Computed values

Crystal; Symmetry; Case; observed; Method; Remark; Result
SiO₂; I4/mmm, No. 139; P = 6 GPa; SiO2 (P3221) at ambient pressure: volume = 12.56 Å³/atom (diffraction); PET-OMAD-S (machine-learned potential); -; volume 16.9 Å³ per atom
manganese selenide MnSe; I4̄m2, No. 119; +2% isotropic strain within the (110) plane; unstrained MnSe (NaCl type, Fm-3m): band gap = 2.5 eV; HSE06; -; calculated band gap 2.66 eV
silver gallium sulfide AgGaS₂; P3m1, No. 156; -; AgGaS2 (chalcopyrite, I-42d): density = 4.7 g/cm³ (298 K); r2SCAN+D3(BJ); -; "density 4.468 g/cm³; mean distance to the nearest neighbour 2.332 Å; lattice constant a 3.808 Å; lattice constant c 14.30 Å; mean distance from the Ag site to its 4 nearest neighbours 2.548 Å"
wurtzite CuCl; P63mc; +1.5% biaxial strain in the (0001) plane; -; GFN1-xTB (tight binding); -; lowest optical phonon at the zone centre (negative if imaginary) 50.21 cm⁻¹
FeCoNi; P2/m; +1.6% uniaxial strain along [001], other dimensions held; -; WC; -; "density of states within about 0.2 eV of the Fermi level 0.841 states/eV per atom; spin polarisation near the Fermi level -61.44 %; largest spin moment on one atom 2.673 μB"
anatase HfO₂; -; -; -; PBEsol; -; electron effective mass 0.58 electron masses
HfZr3C4; P4/mmm; +1% biaxial strain in the (001) plane; -; PET-MAD-S 1.6 (machine-learned potential); -; "energy relative to the unstrained cell 3.970 meV/atom; mean in-plane stress, positive in tension 4.797 GPa"
BaSrTi2O6; Fm-3m; -; BaSrTi2O6 (alloy, Pm-3m): smallest direct gap = 3.96 eV (film, optical transmittance); HSEsol; -; calculated smallest direct gap 3.062 eV
copper tantalum oxide CuTaO₃; R3̄c, No. 167; P = 6 GPa; -; LDA; -; volume 10.4 Å³ per atom
barium hafnium tin sulfide Ba₃HfSn₂S₉; Cmmm, No. 65; -; -; revTPSS; doubtful; density of states within about 0.4 eV of the Fermi level 0.211 states/eV per atom
rock-salt InN; Fm3̄m, No. 225; -0.75% isotropic strain within the (001) plane; unstrained InN (phase not stated): band gap = 0.7 eV (typical value); PBEsol; doubtful: the gap is so narrow that the bands may be crossed or inverted; calculated band gap 0.03 eV
ordered Sn₀.₂₅Si₀.₇₅Se₂; P4̄, No. 81; -; -; PET-MAD-S 1.6 (machine-learned potential); -; "shear modulus (Hill average) 12.93 GPa; Young's modulus (Hill average) 32.67 GPa; elastic constant C11 40.92 GPa; elastic constant C12 2.62 GPa; elastic constant C13 25.53 GPa; elastic constant C33 40.42 GPa"